Calculated properties

We ran GGA-PBEsol on Hf2TaNbC4 (Imma) (Imma order with 46% unlike pairs) (remark: doubtful: it includes the strain energy of another functional's geometry) and found that its E_form is -0.9 eV atom⁻¹. We ran SevenNet-l3i5 (machine-learned potential) on orthorhombic HfZrN (Cmmm) (ε_biax = -3.6% in the (100) plane) and found that its E_strain is 41.75 meV atom⁻¹ and its average in-plane stress (tensile positive) is -12.02 GPa. When tetragonal CaLa4HgSe8 (I-4) is calculated with PET-OMat-S (machine-learned potential), the elastic stiffness coefficient c11 is 49.99 GPa, the elastic stiffness coefficient c12 is 73.29 GPa, the elastic stiffness coefficient c13 is 27.73 GPa, the elastic stiffness coefficient c33 is 89.95 GPa and the elastic stiffness coefficient c44 is 18.93 GPa. We ran HSE on a two-dimensional structure of Ge2SbAlS5 (in-plane ε_xx = ε_yy = -0.8%) and found that its computed E_g^dir is 1.041 eV. We ran GGA-PBEsol on tetragonal ThAu2Al2 (P4/nmm) and found that its wavenumber of the lowest-lying optical phonon at the Brillouin zone centre (negative if imaginary) is 56.94 cm⁻¹. When NbAs (I41md) is measured, the Debye temperature is 450 K (Weyl semimetal phase, single crystal, calorimetric, thermal relaxation calorimetry). We ran SevenNet-l3i5 (machine-learned potential) on tetragonal NbAs (niobium monoarsenide) (I41md) and found that its elastic stiffness coefficient c44 is 73.72 GPa, its VRH Poisson's ratio is 0.323, its longitudinal wave velocity of the polycrystalline aggregate is 5.918 km/s, its aggregate shear-wave velocity V_S is 3.024 km/s and its Θ_D (elastic) is 386.0 K. We ran GGA-PBE on monoclinic ordered InTe0.5S0.5 (P2/m) and found that its energy relative to the ordered Pmn21 structure is 9.146 meV atom⁻¹. When RhNiAl2 (P4/mmm) (at 1.5 GPa) is calculated with MACE-MPA-0 (machine-learned potential), the wavenumber of the lowest-lying optical phonon at the Brillouin zone centre (negative if imaginary) is 133.7 cm⁻¹. When SrAl2TiO6 (P4/mmm) is calculated with MACE-MPA-0 (machine-learned potential) (remark: without LO-TO splitting), the top zone-centre optical mode is 875 cm⁻¹. We ran rev-vdW-DF2 on monoclinic Sn2Ge2Se3Te (Pm) and found that its directionally averaged hole effective mass (harmonic mean) is 0.378 m_e. We ran PBE+D3(BJ) on orthorhombic silicon diphosphide (Pbam) (sheared by +4.5% between the [010] and [001] axes) and found that its conduction-band effective mass is 0.30 m_e. When Y2ScInN4 (R-3m) is calculated with PET-MAD-S 1.6+D3(BJ) (machine-learned potential), the volume per atom is 13 Å³ per atom. When tetragonal ordered GaP0.5Sb0.5 (P-4m2) is calculated with GGA-PBEsol (remark: without LO-TO splitting), the top zone-centre optical mode is 321 cm⁻¹. When Li2BiNbO6 (Fm-3m) is calculated with PET-OMat-S (machine-learned potential), the volume per atom is 14 Å³ per atom. When orthorhombic VMo3 (Cmmm) is calculated with GGA-PBE, the near-Fermi-level density of states (DOS, window half-width ≈ 0.2 eV) is 0.554 states/eV per atom and the mean carrier speed at the Fermi energy is 6.003 10⁵ m/s. We ran r²SCAN on a two-dimensional structure of NbSe2 (niobium(IV) selenide) (in-plane ε_xx = ε_yy = +0.75%) and found that its workfunction is 5.7 eV.